Simulation summary

When orthorhombic RbKAl₂F₈ (Cmmm) is calculated with HSE06+D3(BJ), the computed smallest direct gap is 9.540 eV.

When hexagonal close-packed aluminium (+1% biaxial strain in the (0001) plane) is calculated with rVV10, the electronic density of states near the Fermi level (within about 0.2 eV) is 0.428 states/eV per atom, the mean Fermi velocity ⟨vF⟩ is 14.80 10⁵ m/s, the strain energy is 1.643 meV atom⁻¹ and the average in-plane stress (tensile positive) is 1.401 GPa.

When hexagonal HfAl (P6̄m2) is calculated with DFT-LDA, the electronic density of states near the Fermi level (within about 0.2 eV) is 1.105 states/eV per atom and the mean Fermi velocity ⟨vF⟩ is 3.726 10⁵ m/s.

When monoclinic ordered W₀.₅Mo₀.₅N (C2/m) (+0.8% uniaxial strain along [010]) is calculated with vdW-DF-cx, the electronic density of states near the Fermi level (within about 0.4 eV) is 0.443 states/eV per atom.

When Ag2GaFeTe4 (I-4) is calculated with PET-OMat-S (machine-learned potential), the c44 is 15.29 GPa.

When cubic manganese disilicide (MnSi₂) (Fm3̄m) is calculated with DFT-LDA (remark: doubtful), the volume is 12.9 Å3/atom.

When SnSi4C5 (I-4) is calculated with GGA-PBEsol, the cell length a is 7.081 angstrom, the length of lattice vector c is 4.495 angstrom, the theoretical density is 4.290 g cm⁻³, the mean distance to the closest neighbouring atom is 1.913 angstrom, the shortest center-to-vertex distance in the Si coordination polyhedron is 1.884 angstrom and the largest Si–ligand distance in the first coordination shell is 1.919 angstrom.

We ran GGA-PBE on Mg3La (Fm-3m) and found that its volume is 26.4 Å3/atom. As measured, Mg3La (Fm-3m) has a volume of 26.29 Å³/atom (diffraction).

We ran AM05 on B2 SiRu (-1.6% biaxial strain in the (001) plane) and found that its electronic density of states near the Fermi level (within about 0.2 eV) is 0.109 states/eV per atom, its strain energy is 12.07 meV atom⁻¹ and its average in-plane stress (tensile positive) is -9.985 GPa.

When monoclinic FeMoSi₂ (P2₁) (+2% biaxial strain in the (001) plane) is calculated with GGA-PBEsol, the volume is 12.8 Å3/atom.

When ZrPtGe (F-43m) is calculated with GW (G0W0 from PBE), the computed smallest direct gap is 2.460 eV.

When Zr2SnO3 (P-6m2) is calculated with PW91 (remark: doubtful: it includes the strain energy of another functional's geometry), the formation enthalpy is -2.11 eV per atom.

When hexagonal MoC₂ (P6₂22) is calculated with PET-MAD-S 1.6 (machine-learned potential), the formation enthalpy is 1.23 eV per atom.

We ran GGA-PBE on tetragonal ordered InCl₀.₅Br₀.₅ (P4/mmm) and found that its volume is 30.3 Å3/atom.

When monoclinic Fe₂Co₂Pd₃Ni (P2/m) (-0.8% biaxial strain in the (001) plane) is calculated with PW91, the magnetic moment per atom is 1.43 μB per atom.

When SrSnO3 (R-3) is calculated with rigid-ion Morse (force field), the volume is 14.8 Å3/atom. As measured, SrSnO3 (Pnma) has a volume of 13.07 Å³/atom (diffraction).

We ran GGA-PBEsol on tetragonal SrFeCO₂ (P4/mmm) (-3% uniaxial strain along [001]) and found that its electronic density of states near the Fermi level (within about 0.2 eV) is 0.338 states/eV per atom, its spin polarization near the Fermi level is -3.55 %, its maximum site-projected spin moment is 1.838 μ_B and its uniaxial stress (tension positive) is -13.34 GPa.

We ran MACE-MPA-0 (machine-learned potential) on tetragonal Ba₂TiNbO₆ (P4/mmm) (remark: without LO-TO splitting) and found that its ω_max(Γ) is 463 cm-1.

When SnGe2O6 (C2) (C2 order with 67% unlike pairs) is calculated with optB88-vdW, the computed bandgap is 2.04 eV.

When trigonal Co₅Pt₂Cu (P3m1) (+0.5% biaxial strain in the (0001) plane) is calculated with DFT-LDA, the magnetic moment per atom is 1.08 μB per atom.

We ran DFT-LDA on a sheet of diantimony tritelluride (Sb₂Te₃) (-1.6% uniaxial strain along a shortest lattice vector) and found that its conduction band minimum below the vacuum level is 4.28 eV.

We ran DFT-LDA on trigonal Ge₂VSbTe₅ (P3m1) (-0.75% biaxial strain in the (0001) plane) and found that its electronic density of states near the Fermi level (within about 0.2 eV) is 0.460 states/eV per atom, its spin polarization near the Fermi level is 93.68 % and its maximum site-projected spin moment is 1.978 μ_B.

We ran GGA-PBEsol on tetragonal ordered Ga₀.₂₅Al₀.₇₅N (P4̄m2) (-1.2% biaxial strain in the (110) plane) and found that its strain energy is 2.732 meV atom⁻¹ and its average in-plane stress (tensile positive) is -3.407 GPa.

We ran GGA-PBEsol on α-trisilicon tetranitride (P31c) (+1% biaxial strain in the (11-20) plane) and found that its me* is 0.70 m_e. As measured, Si3N4 (amorphous) has an electron mass of 0.5 m_e (film, approximate value).

When orthorhombic PbSnSSe (Pmm2) (+3% shear strain between [010] and [100]) is calculated with GGA-PBE, the lowest zone-center optical phonon frequency (negative if imaginary) is 22.98 cm-1.

When hexagonal ScRe₆Sn₆ (P6/mmm) is calculated with DFT-LDA, the electronic density of states near the Fermi level (within about 0.4 eV) is 0.892 states/eV per atom.

We ran r²SCAN+D3(BJ) on tetragonal RbCuTe (P4/nmm) (+1% biaxial strain in the (001) plane) and found that its lowest zone-center optical phonon frequency (negative if imaginary) is -54.27 cm-1.

We ran GGA-PBE on In3GaSb2As2 (P3m1) and found that its volume is 32.1 Å3/atom.

When monoclinic ordered Sn₀.₄Si₀.₆ (Cm) (+1% biaxial strain in the (001) plane) is calculated with PBE0@PBE, the computed smallest direct gap is 1.403 eV.

When CuPt-ordered Ga₀.₅Al₀.₅As (+3.6% uniaxial strain along [0001]) is calculated with PET-OMAD-S (machine-learned potential) (remark: without LO-TO splitting), the ω_max(Γ) is 342 cm-1.

We ran PET-OMat-S (machine-learned potential) on CdNiSi2O6 (C2/c) and found that its lowest zone-center optical phonon frequency (negative if imaginary) is 65.68 cm-1.

We ran GGA-PBE on monoclinic SrAl₆ZrO₁₂ (C2) and found that its computed smallest direct gap is 3.296 eV.